At the PBEsol level, the Ti-Ta-Co compound TiTaCo6 [P-6m2, no. 187] shows a D_calc of 10.69 g/cc, an avg. NN distance rNN of 2.441 Å, a unit-cell edge length a of 5.064 Å, a lattice parameter c of 4.073 Å and an average of the 12 shortest interatomic distances from the Ta site of 2.544 Å.
According to PET-OMat-S (machine-learned potential), cubic ReO3 [Pm-3m] (-2.4% biaxial strain in the (001) plane) has an average volume per atom of 13.0 Å^3/atom. When unstrained ReO3 (Pm-3m) is measured, the volume is 13.02 Å³/atom (diffraction).